Computed values

At the DFT (LDA) level, scandium aluminate (ScAlO3) (R3c) shows a calculated band gap of 4.69 eV. At the DFT-PBEsol level, GeSi2O6 (C2) shows a volume of 13.1 Å³/atom. At the DFT-PBE level, WC-type niobium mononitride (P-6m2) (-1.6% equibiaxial strain in (10-10)) shows a lattice constant c of 2.835 Å, a density of 8.309 g/cm³, a mean distance to the nearest neighbour of 2.210 Å, a shortest distance from Nb to its first shell of neighbours of 2.210 Å, a longest distance from Nb to its first shell of neighbours of 2.228 Å and a strain normal to the (10-10) plane of 0.968 %. In experiments on unstrained NbN (WC type, P-6m2), a = 2.95, c = 2.772 Å (N-deficient, NbN0.80-NbN0.90). In experiments on unstrained NbN (δ, cubic, B1 (rock-salt), Fm-3m), the density is 8.47 g/cm³ (calculated from X-ray lattice constants). At the PBE+D3(BJ) level, NbTiS4 (P-6m2) (+1.12% [11-20]/[1-100] shear strain) shows a calculated band gap of 0.00 eV. According to MACE-MPA-0 (machine-learned potential), ordered Nb0.5Ta0.5 (Cmmm) has an energy of formation of -0.01 eV/atom. At the DFT-PBEsol level, a 2D form of BiSb3S6 (lattice fixed to that of BiSb3Se6) (remark: doubtful) shows an electron affinity of 5.52 eV. At the PET-OMat-S (machine-learned potential) level, HfSi5N8 (I-4) shows a shear modulus (Hill average) of 62.54 GPa, a Young's modulus (Hill average) of 171.4 GPa, an elastic constant C11 of 267.7 GPa, an elastic constant C12 of 250.3 GPa, an elastic constant C13 of 171.6 GPa and an elastic constant C33 of 271.9 GPa. According to PET-OMAD-S (machine-learned potential), SnMoSe4 (P-6m2) (remark: doubtful: it includes the strain energy of another functional's geometry) has an energy of formation of -0.32 eV/atom. At the DFT-PBEsol level, stranskiite (CuZn2As2O8) (+0.75% equibiaxial strain in (010)) shows a volume of 12.2 Å³/atom. Measurements on unstrained CuZn2As2O8 (P-1) find a volume of 12.06 Å³/atom (diffraction). At the HSE06@PBE level, zinc-blende cadmium selenide shows a calculated smallest direct gap of 1.256 eV. Measurements on CdSe (F-43m) find a band gap of 1.7 eV (sphalerite, 300 K, direct). According to DFT-r2SCAN, disodium oxide (Na2O) (Pn-3m) has a volume of 20.7 Å³/atom. Experiment gives Na2O (Fm-3m) a volume of 14.25 Å³/atom (diffraction). According to DFT-PBEsol, lanthanum lutetium oxide (LaLuO3) (P3m1) has a shear modulus (Hill average) of 30.29 GPa, a Young's modulus (Hill average) of 84.64 GPa, an elastic constant C11 of 225.2 GPa, an elastic constant C12 of 157.6 GPa and an elastic constant C13 of 90.88 GPa. At the GFN1-xTB (tight binding) level, palladium (Pd) shows a volume of 15.8 Å³/atom. In experiments on it, the volume is 14.71 Å³/atom (diffraction). According to DFT-r2SCAN, TaNb2AsO10 (Pm) (under an applied pressure of 16 GPa) has a hole mass (harmonic mean over directions) of 1.552 m_e. According to DFT-PBE, CoNiGeSi (P21) (+2.4% uniaxial deformation along [100]) has a volume of 12.1 Å³/atom. According to DFT-PBE, Pd2AgCu (Fm-3m) has a mean Fermi velocity of 3.437 10⁵ m/s. According to DFT-r2SCAN, GaAlNAs (P-6m2) (remark: doubtful) has a density of states within about 0.2 eV of the Fermi level of 0.100 states/eV per atom. According to DFT-PBE, CaSb2TiS6 (R3) has an energy of formation of -1.01 eV/atom. According to PET-OMat-S (machine-learned potential), a 2D form of Ge2MoCrTe6 (both in-plane lattice constants changed by -2%) has an energy relative to the unstrained cell of 6.440 meV/atom and a mean in-plane stress, positive in tension of -1.259 N/m. At the DFT-PBEsol level, Sr2HfPbO6 (Fm-3m) (at 5 GPa) shows a shear modulus (Hill average) of 82.88 GPa, a Young's modulus (Hill average) of 214.6 GPa, an elastic constant C11 of 336.9 GPa, an elastic constant C12 of 92.76 GPa and an elastic constant C44 of 63.65 GPa. According to DFT-PBEsol, a 2D form of tungsten diselenide (WSe2) has a lowest optical phonon at the zone centre (negative if imaginary) of 174.6 cm⁻¹. According to DFT-PBEsol, monoclinic AlNbO4 (C2/m) (+5.4% shear strain between [001] and [010]) has a mean distance to the nearest neighbour of 1.860 Å, a shortest distance from Al to its first shell of neighbours of 1.856 Å and a longest distance from Al to its first shell of neighbours of 1.978 Å. At the DFT-PBE level, GaAl2N2As (Imm2) shows a volume of 14.1 Å³/atom. At the PET-MAD-S 1.6 (machine-learned potential) level, ordered Sn0.5Si2.5Ge2C (Pm) shows a volume of 18.2 Å³/atom.